DFT results

GW (G0W0@r2SCAN) predicts that B2NP (P-4m2) has a calculated bandgap of 2.33 eV.

PET-OMAD-S (machine-learned potential) predicts that tetragonal Sc3LuN4 (P4/mmm, tetragonal) has a V/N of 11.5 A^3/atom.

GGA-PBEsol predicts that rhombohedral AlScPAs (R3m, rhombohedral) (remark: without LO-TO splitting) has an ω_max(Γ) of 415 cm^-1.

GGA-PBEsol predicts that Nb2GaAl3 (R-3m) has a density of states within about 0.2 eV of the Fermi energy of 0.583 states/eV per atom, a Hill shear modulus of 91.36 GPa, a Hill-averaged Young's modulus of 227.6 GPa, an elastic stiffness coefficient c11 of 264.4 GPa, an elastic stiffness coefficient c12 of 87.94 GPa and an elastic stiffness coefficient c13 of 87.21 GPa.

r²SCAN gives hexagonal PuCl3 (P6_3/m, hexagonal) (under biaxial strain of +3% in the (0001) plane) a V/N of 26.2 A^3/atom. Experiment gives unstrained PuCl3 (P63/m) a volume of 24.99 Å³/atom (diffraction).

GGA-PBEsol predicts that monoclinic GdGeO (C2/m, monoclinic) has a mean Ge-site bond distance (CN = 3) of 2.483 Å.

OFR2 predicts that TaPt (Amm2) has a V/N of 16.3 A^3/atom.

LDA gives trigonal TlSiS3 (P-31m, trigonal) (remark: without LO-TO splitting) an ω_max(Γ) of 530 cm^-1.

GLLB-SC gives orthorhombic Cu2Cs2Cl2IBr (Amm2, orthorhombic) (under uniaxial strain of +1.5% in the [001] direction) a calculated direct band gap of 3.826 eV.

PET-OMAD-S (machine-learned potential) gives monoclinic AlY2ScN4 (P2/m, monoclinic) a K_0 of 179 GPa.

HISS predicts that cubic SnInRhRu (F-43m, cubic) has a density of states within about 0.2 eV of the Fermi energy of 0.324 states/eV per atom, a mean magnitude of the group velocity on the Fermi surface of 4.537 10⁵ m/s, a Hill shear modulus of 68.34 GPa, a Hill-averaged Young's modulus of 183.8 GPa, an elastic stiffness coefficient c11 of 287.2 GPa and an elastic stiffness coefficient c12 of 151.6 GPa.

r²SCAN predicts that zinc-blende CdS (F-43m, cubic) (under biaxial strain of +1% in the (111) plane) has an isotropic average of the lattice thermal conductivity tensor at 300 K of 16.59 W m-1 K-1, a κ_L perpendicular to c at 300 K of 16.74 W m-1 K-1, a κ_ph ∥ c at 300 K of 16.29 W m-1 K-1 and an isotropic average of the lattice thermal conductivity tensor at 300 K in the absence of isotopic disorder of 17.52 W m-1 K-1. Measurements on unstrained CdS (P63mc) find a thermal conductivity of 20 W/(m K) (283 K, handbook value). Measurements on unstrained CdS (greenockite, P63mc) find a thermal conductivity of 14 W/(m K) (in the basal plane). Measurements on unstrained CdS (wurtzite, P63mc) find a thermal conductivity of 0.2 W/(cm K) (along c).

HSE06 gives trigonal Zr2SSeTe2 (P3m1, trigonal) (remark: doubtful: it includes the strain energy of another functional's geometry) a formation enthalpy of -1.34 eV/atom.

GGA-PBEsol gives hexagonal MoHfP (P-62m, hexagonal) a phonon-induced electrical resistivity parallel to the basal plane at 300 K of 64.28 uOhm cm, a phonon-limited electrical resistivity ρ_c at 300 K of 26.71 uOhm cm, an EPC constant λ of 0.256 and an electron MFP at 300 K of 6.884 nm.

GGA-PBEsol predicts that LaAuZn2Sn (I4mm) has an elastic stiffness coefficient c33 of 106.3 GPa, an elastic stiffness coefficient c44 of 31.37 GPa, a direction-averaged Drude plasma frequency of 4.824 eV, a ħω_p,ab of 4.795 eV, a ħω_p,c of 4.880 eV and a bulk resistivity × MFP, directional mean of 15.21 10⁻¹⁶ Ω m².

rVV10 predicts that Mg2ZrCu4Ge (P4/mmm) has a V/N of 16.0 A^3/atom.